DFT results

According to GGA-PBEsol, LaRu2Si [#63] (at p = 16 GPa) has a D(E) averaged from about 0.2 eV below to about 0.2 eV above E_F of 0.638 states/eV per atom.
According to GGA-PBEsol, InAl4N2As3 [#119] has a bulk modulus B of 95 GPa.
At the MACE-MPA-0 (machine-learned potential) level, Sc2Se3 (scandium(III) selenide) [#70] (+1.5% [001] uniaxial strain) shows an E(ε) − E(0) of 1.430 meV/atom and a uniaxial tensile stress (negative in compression) of 1.230 GPa.
At the MACE-MPA-0 (machine-learned potential) level, Cu3AgO4 [#47] shows a Hill shear modulus of 21.66 GPa, a Hill-averaged Young's modulus of 61.25 GPa, a frequency of the highest optical mode at Γ in the computed cell of 494.5 cm-1, a ΔE relative to the Fmmm configuration of 17.54 meV/atom, a ν_H of 0.414 and a polycrystalline longitudinal sound velocity of 4.853 km s⁻¹.
At the BEEF-vdW level, Ag3PO4 (silver phosphate) [#218] shows an E_onset (α = 10 μm⁻¹) of 3.656 eV, a R at 589 nm of 13.75 %, an index of refraction at 589 nm of 2.165, a k (589 nm) of 0.153, an index of refraction at 193 nm of 1.653 and a k (193 nm) of 1.046. Measurements on it find a refractive index of 1.975 (powder, at 589 nm, grain immersion in index oils).
At the r²SCAN level, RbGeBi [#186] (applied [1-100]–[0001] shear of +5.4%) shows an E(ε) − E(0) of 4.576 meV/atom and a shearing stress of 0.726 GPa.
According to HSE, hexagonal La2O3 [P-3m1] (+1.2% shear strain between [0001] and [1-100]) has a computed band gap of 5.30 eV. Experiment gives unstrained La2O3 (P-3m1) a band gap of 5.4 eV (single crystal, optical absorption edge).
At the SevenNet-0 (machine-learned potential) level, PuS (plutonium monosulfide) [#221] shows a formation energy of -1.68 eV/atom. Measurements on PuS (Fm-3m) find a formation enthalpy of -105 kcal/mol (298 K).
According to r2SCAN+rVV10, CH6N3O4Re [#2] (at p = 6 GPa) has a computed band gap of 3.28 eV.
According to LDA, V5Mo [P-3m1] has an atomic volume of 13.0 Å³ per atom.
At the EAM (force field) level, Ag5Cu3 [#107] shows a Hill shear modulus of 40.66 GPa, a Hill-averaged Young's modulus of 110.3 GPa, a c11 of 163.1 GPa, a c12 of 119.7 GPa, a c13 of 111.2 GPa and a c33 of 151.2 GPa.
According to r²SCAN, CoNiCu3 [#44] (applied [001]–[010] shear of +1.8%) has an average nearest-neighbour interatomic distance of 2.458 angstrom, a shortest Cu nearest-neighbour distance of 2.466 angstrom and a longest Cu–neighbour distance in the first coordination sphere of 2.559 angstrom.
According to r²SCAN, FrK2Ag3Sb2 [R-3m] has a computed band gap of 1.36 eV.
According to vdW-DF-cx, RhPd3 [#47] has a computed band gap of 0.00 eV.
According to LDA, ordered Ta0.5Nb1.5AsBi [#8] (remark: doubtful: it includes the strain energy of another functional's geometry) has a formation energy of -0.14 eV/atom.
According to GGA-PBEsol, CdFeC2O6 [#148] (alternating spin-up and spin-down (10-10) planes) has a net magnetic moment μ of 0.00 μ_B/atom.